L10 VIr by GAM → Debye temperature ΘD from the average sound velocity 430.8 K
Rb5AgO2S (P4/mmm) by MACE-MPA-0 (machine-learned potential) → lowest Γ-point phonon frequency excluding acoustic modes (imaginary reported as negative) 36.52 1/cm
monoclinic InGaAl3O8 (Cm) by r2SCAN meta-GGA → calculated band gap 0.0 eV
Zr3GeO8 (I-42m) by HSE06 hybrid DFT → unit-cell edge length a 5.003 Å, c-axis lattice parameter 10.46 Å, mass density 6.019 g/cm³, avg. NN distance rNN 1.940 Å, distance from oxygen to the closest atom in its first coordination shell 1.772 Å, maximum first-shell bond length around oxygen 2.170 Å [experiment: a = 5.005, c = 10.452 Å (diffraction)]